First-principles data

| compound | space group | system | functional | remark | result | experimental value |
|---|---|---|---|---|---|---|
| AuLi7N2 | No. 65 | Vac_Au[0], 40-site supercell, all Δμ = 0 relative to the elemental phases | r²SCAN+rVV10 | - | ΔEf 0.76 eV | - |
| NiCaF6 | No. 148 | O_F, site fraction 1/24 | HSE06 | - | lattice parameter along the a axis 5.233 Å; c lattice constant 13.95 Å; avg. dopant–NN distance 1.767 Å; lattice volume change on a per-atom basis 0.174 % | - |
| RhIr4 | No. 166 | (10-11) face, 9.3 Å slab | HSE06 | - | calculated band-gap energy 0.00 eV | - |
| Cu2Ba2TeSe2 | No. 2 | - | PBEsol | doubtful: it relaxed to a cell whose proportions differ from the given one's by over 8% | V/N 27.7 Å³ per atom | - |
| Mo10B4AsP | I422 | - | PET-OMat-S (machine-learned potential) | - | V/N 12.7 Å³ per atom | - |
| Co8FeWVTi | No. 8 | - | PET-OMat-S (machine-learned potential) | - | K0 181 GPa | - |
| Cs2RuF2Br4 | I4/mmm | - | HSE06 | - | calculated band-gap energy 2.38 eV | - |
| CuBa2O2ClBr | No. 42 | - | MACE-MPA-0 (machine-learned potential) | - | V/N 22.4 Å³ per atom | - |
| ReRb2I6 | No. 225 | (111) face, 19.4 Å slab | PBEsol | not the ground state | E_vac − E_VBM 5.23 eV | - |
| In5NP3As | No. 8 | (010) face, 6.1 Å slab | r²SCAN+D3(BJ) | - | conduction band minimum below the vacuum level 4.21 eV | - |
| Au3In4Sn2 | I-4m2 | - | HSE06 | - | calculated band-gap energy 0.00 eV | - |
| MoSc5N6 | No. 12 | (010) face, 14.0 Å slab | HSE06 | - | E_vac − EF 2.37 eV | - |
| YbZnSn | P63mc | (10-10) surface, 11.9 Å film | HSE06 | - | calculated band-gap energy 0.00 eV | bulk YbZnSn (P63mc): band gap = 0 eV (metallic, no gap) |
| Al5NAs4 | No. 8 | (010) face, 3.8 Å slab | r²SCAN+D4 | - | calculated lowest direct bandgap 2.446 eV | - |
| Ag2Pd5Sc | No. 139 | (100) face, 9.9 Å slab | WC | - | E_vac − EF 4.51 eV | - |
| NbWSe3Te | P3m1 | As substituting for Te (site 2 of 2), 1 in 6 | optB88-vdW | - | DOS within ~0.4 eV of EF 0.569 states/eV per atom | - |